DFT results

karelianite (V2O3) (-1% biaxial strain parallel to (10-10)) was studied in PBEsol+SOC, where its net magnetic moment μ equals 0.43 μB/atom.
Rb2V2BrCl5 in Amm2 was studied in HSE03 (remark: not the ground state; doubtful: it relaxed to a cell whose proportions differ from the given one's by over 8%), where its net magnetic moment μ equals 0.60 μB/atom.
TiNbMoCo in F-43m was studied in r²SCAN, where its net magnetic moment μ equals 0.10 μB/atom.
CaCoF6 in R-3m (with the lattice vectors of BaCoF6) was studied in GGA-PBEsol, where its net magnetic moment μ equals 0.12 μB/atom.
Within HSE, CrPdNi4 in F-43m (remark: not the ground state) is found to have a net magnetic moment μ of 1.21 μB/atom.
Within GGA-PBEsol, Fe3Ag3O4 in R-3m (with the lattice vectors of Ag3Au3O4) is found to have a net magnetic moment μ of 1.10 μB/atom.
Within mBEEF, Ni4MnGe3 in Im-3m (remark: not the ground state) is found to have a net magnetic moment μ of 0.56 μB/atom.
tau-MnAl (-2.4% biaxial strain parallel to (110)) was studied in HSE03, where its net magnetic moment μ equals 1.80 μB/atom.
CrW2CN2 in C2 (5 GPa) was studied in r²SCAN, where its net magnetic moment μ equals 0.28 μB/atom.
Within GGA-PBEsol, SnGeMnTe4 in Cm is found to have a net magnetic moment μ of 0.50 μB/atom.
paramontroseite VO2 (-2% biaxial strain parallel to (001)) was studied in r²SCAN, where its net magnetic moment μ equals 0.33 μB/atom.
Co4Mn3Fe in Im-3m was studied in r²SCAN, where its net magnetic moment μ equals 2.14 μB/atom.
Within DFT-LDA, CoNi3 in P4/mmm is found to have a net magnetic moment μ of 0.84 μB/atom. In the lab, CoNi3 (alloy, Fm-3m) shows a saturation moment per atom of 0.9625 μB (magnetic induction).
CuBi2VO6 in C2/m (on the lattice of CuBi2MnO6) was studied in HSE (remark: doubtful: a control may not isolate what it is meant to, or may not be quite as described), where its net magnetic moment μ equals 0.20 μB/atom.
Within WC, Heusler TiCo2Ge is found to have a net magnetic moment μ of 0.50 μB/atom. As measured, TiCo2Ge (Fm-3m) has a net moment of 0.497 μB/atom (roughly, at 2 K, by SQUID magnetometry, on a polycrystal).
L21 MnPd2In (5 GPa) was studied in rMS-RPBEl, where its net magnetic moment μ equals 1.10 μB/atom.
Within DFT-LDA, Ti4Co3Cu in Pmmm (+1.5% shear strain between [100] and [010]) is found to have a net magnetic moment μ of 0.00 μB/atom.
Within GGA-PBEsol, CrNi2Pd in P4/mmm is found to have a net magnetic moment μ of 0.55 μB/atom.
Y2Co2In in Immm (with the lattice vectors of Y2Ir2In) was studied in HSE, where its net magnetic moment μ equals 0.54 μB/atom.
CaCuF6 in R-3 was studied in HSE, where its net magnetic moment μ equals 0.12 μB/atom.
AgMn2InTe4 in I-42m (+1.5% biaxial strain parallel to (001)) was studied in DFT-LDA, where its net magnetic moment μ equals 0.00 μB/atom.
Na2MnSnCl6 in R3 (with the lattice vectors of Na2MnSnBr6) was studied in HSE, where its net magnetic moment μ equals 0.50 μB/atom.
Mn2Fe2Ni in I4mm (+1% uniaxial strain along [001], other dimensions held) was studied in HSE, where its net magnetic moment μ equals 3.11 μB/atom.
WMoNiAl in F-43m (with the lattice vectors of TaMoNiAl) was studied in GGA-PBEsol, where its net magnetic moment μ equals 0.00 μB/atom.
Within GGA-PBEsol, TiPtFeAl in I-4m2 is found to have a net magnetic moment μ of 0.25 μB/atom.
CrP4 in Immm was studied in vdW-DF-cx, where its net magnetic moment μ equals 0.33 μB/atom.
RuAlCl6 in R-3m ([0001] axis strained uniaxially by -1%) was studied in DFT-LDA (remark: not the ground state), where its net magnetic moment μ equals 0.00 μB/atom.
Within GGA-PBEsol, Na2LiMoF6 in Fm-3m is found to have a net magnetic moment μ of 0.30 μB/atom.
CrC in Fm-3m (-0.8% biaxial strain parallel to (110)) was studied in r²SCAN+SOC, where its net magnetic moment μ equals 0.94 μB/atom.
Within GGA-PBEsol, CaNi3Zn2 in P6/mmm (on the lattice of CaNi3Al2) is found to have a net magnetic moment μ of 0.00 μB/atom.
Within PBEsol0, NiCrF6 in R-3 is found to have a net magnetic moment μ of 0.00 μB/atom.
FeRh2In in P4/mmm (12 GPa) was studied in GGA-PBEsol, where its net magnetic moment μ equals 1.04 μB/atom.